compound, symmetry, case, expt., functional, result
Sc3Co2Pd, P4/mmm, -, -, r2SCAN, cell parameter a 3.196 angstrom; unit-cell parameter c 9.593 angstrom; density 6.086 g/cm³; mean nearest-neighbour distance 2.737 angstrom; average bond length from Pd to its 14 closest atoms 2.993 angstrom
Hf2Ti4C3N, C2, -, -, PET-OMat-S (machine-learned potential), bulk modulus B_0 177 GPa
LiZrRhSn, F-43m, -1.5% biaxial strain parallel to (001), -, LDA, "theoretical direct gap E_g,dir 1.680 eV"
ordered Hf3Te0.5Se1.5, Amm2, +1% biaxial strain parallel to (001), -, HSE06+D3(BJ), theoretical band-gap energy 0.00 eV
La2CoNiSe6, R-3, -, -, AM05, D(E) averaged from about 0.4 eV below to about 0.4 eV above E_F 0.639 states/eV per atom
ordered AlAs0.25Sb0.75, P-4m2, -, -, TM, conduction-band effective mass 0.23 m0
WAg3, Pmmm, -, -, PBEsol, polycrystalline Poisson's ratio ν (Hill average) 0.359; polycrystalline P-wave velocity 4.214 km/s; polycrystalline shear wave velocity 1.974 km/s; Debye temperature Θ_D from the average sound velocity 261.1 K
SrScGa2, Amm2, -, -, PBEsol, mean atomic volume 24.1 Å3/atom
ordered CaSn0.5Ge0.5Te2, P2/m, -, -, SevenNet-l3i5 (machine-learned potential), Hill shear modulus 21.77 GPa; Young's modulus E in the Hill approximation 54.75 GPa; polycrystalline Poisson's ratio ν (Hill average) 0.258; polycrystalline P-wave velocity 3.625 km/s; polycrystalline shear wave velocity 2.072 km/s; Debye temperature Θ_D from the average sound velocity 215.9 K
RuPdNi2Ge2, P4mm, -, -, LDA, D(E) averaged from about 0.2 eV below to about 0.2 eV above E_F 0.728 states/eV per atom
MgZrIrGa, F-43m, -, -, EV93, conduction-band effective mass 1.43 m0
Hf2ZrS4Te2, P3m1, -, -, r²SCAN+rVV10, wavenumber of the lowest-lying optical phonon at the Brillouin zone centre (negative if imaginary) 18.27 cm-1
hafnium oxide, P42/nmc, -1.5% biaxial strain parallel to (110), unstrained HfO2 (P21/c): volume 11.53 Å³/atom (diffraction), PET-OMAD-S (machine-learned potential), mean atomic volume 10.6 Å3/atom
NiAs-type TiAs, P63/mmc, -, -, HSE12s, theoretical band-gap energy 0.00 eV
WVGe, P4/nmm, -, -, r²SCAN+D3(BJ), theoretical band-gap energy 0.00 eV
AgAuInBS4, I-4, -, -, HSE06, formation energy from the elements -0.36 eV per atom